DFT results

## Ti8BiO7 in Cmmm, no. 65
r²SCAN results
mean atomic volume: 12 Å3/atom

## NbCu2KSe4 in Ama2, no. 40
r2SCANh results
mean atomic volume: 26 Å3/atom
experimental value: volume 25.42 Å³/atom (diffraction)

## Fe3PbSi2 in P6/mmm
r²SCAN results
mean atomic volume: 15 Å3/atom

## bcc SeF6 in Im-3m
r2SCAN+rVV10 results
mean atomic volume: 15 Å3/atom

## wurtzite aluminum nitride
r²SCAN results
mean atomic volume: 10 Å3/atom
experimental value: volume 10.43 Å³/atom (diffraction)

## Nb3Sb2Te5 in I-43m, no. 217
r2SCAN+D4 results
mean atomic volume: 24 Å3/atom

## AlMn2N in P6_3/mmc, no. 194
r²SCAN results
mean atomic volume: 12 Å3/atom

## Co2FeMn in Fm-3m, no. 225
r²SCAN results
mean atomic volume: 11 Å3/atom

## Hf2TiC2 in C2/m
r²SCAN results
mean atomic volume: 14 Å3/atom

## SmHI2 in P6_3/mmc, no. 194
rev-vdW-DF2 results
mean atomic volume: 27 Å3/atom

## scheelite-type BiLiF4
r²SCAN results
mean atomic volume: 13 Å3/atom
experimental value: volume 13.25 Å³/atom (diffraction)

## ZnSr3As2O9 in P-3m1, no. 164
r²SCAN results
mean atomic volume: 11 Å3/atom

## alpha-BaZr(PO4)2 in C2/m
r2SCAN+rVV10 results
mean atomic volume: 15 Å3/atom

## Pd2MnAs in Fm-3m, no. 225
r²SCAN results
mean atomic volume: 15 Å3/atom

## SrP in P-62m
LAK results
mean atomic volume: 29 Å3/atom
experimental value: volume 28.14 Å³/atom (diffraction)

## LuNi5 in P6/mmm
r²SCAN results
mean atomic volume: 13 Å3/atom
experimental value: volume 13.39 Å³/atom (diffraction)